First-principles data

1. orthorhombic YBiSiO5 (Pbca): HSE06 calculated least direct gap 5.26 eV, calculated band gap with spin-orbit coupling 4.85 eV, calculated least direct gap with spin-orbit coupling 4.91 eV
2. infinite-layer SrCuO2 (P4/mmm): HSE06 calculated least direct gap 2.71 eV; vs measured: SrCuO2 (Cmcm): optical gap = 1.42 eV (roughly, for light polarised along the Cu–O chains, at 300 K, by optical absorption and photoreflectance, on a single crystal)
3. monoclinic In2Si2O7 (indium disilicate) (C2/m): GW (G0W0 from r2SCAN) calculated least direct gap 5.78 eV, quasiparticle weight at valence top 0.79, quasiparticle weight at conduction bottom 0.85, calculated band gap with spin-orbit coupling 5.71 eV, calculated least direct gap with spin-orbit coupling 5.78 eV
4. orthorhombic Tl2CuMnS4 (Fddd): HSE06 calculated least direct gap 1.12 eV
5. tetragonal Cs2NbI2Br4 (I4/mmm): HSE06 calculated least direct gap 1.20 eV
6. BeAsH (Pmc21): HSE06 calculated least direct gap 1.83 eV, calculated band gap with spin-orbit coupling 0.83 eV
7. monoclinic Rb3Nd2AcSe6 (C2/m): HSE06 (remark: 4f levels left out) calculated least direct gap 3.18 eV, calculated band gap with spin-orbit coupling 2.71 eV, calculated least direct gap with spin-orbit coupling 3.11 eV
8. triclinic C12H34Cl6O14Tb2 (P-1): HSE06 (remark: 4f levels left out) calculated least direct gap 6.96 eV
9. triclinic PuS2O9 (P-1): r2SCAN calculated least direct gap 1.80 eV, calculated band gap with spin-orbit coupling 1.75 eV
10. monoclinic Cs3Tb2DyS6 (C2/m): HSE06 (remark: 4f levels left out) calculated least direct gap 3.33 eV
11. monoclinic C15H16O3S (Pc): HSE06 calculated least direct gap 4.20 eV, calculated band gap with spin-orbit coupling 4.20 eV
12. triclinic Li2ThSnBr8 (P-1): HSE06 calculated least direct gap 3.82 eV, calculated band gap with spin-orbit coupling 3.67 eV, calculated least direct gap with spin-orbit coupling 3.73 eV